Computed values

## triclinic BiNbO4
DFT-HSE06 results
calculated direct band gap: 3.85 eV
calculated band gap with SOC: 3.68 eV
experimental value: optical gap = 3.36 eV (at an unstated temperature, by diffuse reflectance, on a polycrystal)

## ZrV6O8 (I-42m)
r2SCAN+U results
calculated direct band gap: 1.66 eV

## ZnSc2CrO6 (P1, no. 1)
r2SCAN+U results
calculated direct band gap: 0.83 eV

## Ba4As2Te (Cc)
DFT-HSE06 results
calculated direct band gap: 1.76 eV

## ScPS4 (P2_1/c, no. 14)
DFT-HSE06 results
calculated direct band gap: 3.21 eV

## NiPtGeO5 (Pc, no. 7)
r2SCAN+U results
calculated direct band gap: 0.61 eV

## Li5BiO (Cmcm, no. 63)
DFT-r2SCAN results
calculated direct band gap: 1.38 eV

## rutile-like MnC4N6
DFT-HSE06 results
calculated direct band gap: 4.91 eV

## BaMn2Sb2 (I4/mmm, no. 139)
DFT-HSE06 results
calculated direct band gap: 1.16 eV
experimental value: band gap = 0.41 eV (tetragonal ThCr2Si2-type, four-probe electrical resistivity)

## CaMg4Te5 (I-4, no. 82)
DFT-HSE06 results
calculated direct band gap: 3.42 eV
calculated band gap with SOC: 3.15 eV

## Cu2InGaS4 (I-42m)
DFT-HSE06 results
calculated direct band gap: 1.43 eV
calculated band gap with SOC: 1.42 eV

## NiFe2Se3 (P-1)
r2SCAN+rVV10 results
calculated direct band gap: 0.44 eV

## K2CoO3 (Cmcm, no. 63)
DFT-HSE06 results
calculated direct band gap: 3.11 eV

## KFe2Ge3O8(OH)3 (P6_3/m, no. 176)
r2SCAN+U results
calculated direct band gap: 2.80 eV

## Re(NH3)2O(OH)2 (P1, no. 1)
DFT-HSE06 results
calculated direct band gap: 0.91 eV

## LaNbO3 (P1, no. 1)
DFT-r2SCAN results
calculated direct band gap: 1.65 eV

## MnZrF8 (C2, no. 5)
r2SCAN+U results
calculated direct band gap: 3.15 eV

## Y2MgZrO6 (R3, no. 146)
DFT-HSE06 results
calculated direct band gap: 6.28 eV
calculated band gap with SOC: 6.15 eV

## BaMg2Sc2N4 (C2/m, no. 12)
DFT-r2SCAN results
calculated direct band gap: 2.60 eV

## RaTl2GePo4 (P-42_1c, no. 114)
DFT-HSE06 results
calculated direct band gap: 0.88 eV

## corundum-type In2O3
DFT-HSE06 results
calculated direct band gap: 2.74 eV
experimental value: In2O3 (cubic bixbyite, Ia-3): band gap = 2.7 eV (single crystal, photoemission)

## Mg2CrO4 (Pbcm, no. 57)
DFT-HSE06 results
calculated direct band gap: 1.86 eV

## YFeInGaN4 (Pca2_1, no. 29)
DFT-r2SCAN results
calculated direct band gap: 0.59 eV

## GeIrF8 (Pc)
r2SCAN+rVV10 results
calculated direct band gap: 0.37 eV

## Mg2CoSe3 (Cmc2_1, no. 36)
r2SCAN+U results
calculated direct band gap: 2.75 eV

## YNbO4 (P2/c, no. 13)
DFT-HSE06 results
calculated direct band gap: 5.33 eV
calculated band gap with SOC: 4.97 eV
experimental value: YNbO4 (C2/c): optical gap = 4.3 eV (luminescence excitation spectrum); YNbO4 (monoclinic fergusonite, C2/c): band gap = 4.56 eV (powder, 300 K, diffuse reflectance)

## Mn2VO5 (C2/c, no. 15)
r2SCAN+U results
calculated direct band gap: 0.98 eV

## ZnAl2Se4 (P3m1, no. 156)
DFT-HSE06 results
calculated direct band gap: 0.97 eV
experimental value: ZnAl2Se4 (I-4): band gap = 3.68 eV (single crystal, 10 K, direct, from A exciton series limit, E||c, excitonic reflection spectra)

## Y2Zn2Se5 (Cm, no. 8)
r2SCAN+rVV10 results
calculated direct band gap: 2.01 eV

## Ba2PF (Pbca, no. 61)
DFT-r2SCAN results
calculated direct band gap: 1.79 eV

## CrHfO5 (P4_12_12, no. 92)
r2SCAN+rVV10 results
calculated direct band gap: 2.36 eV

## Cu2In2O5 (Pna2_1, no. 33)
DFT-HSE06 results
calculated direct band gap: 2.53 eV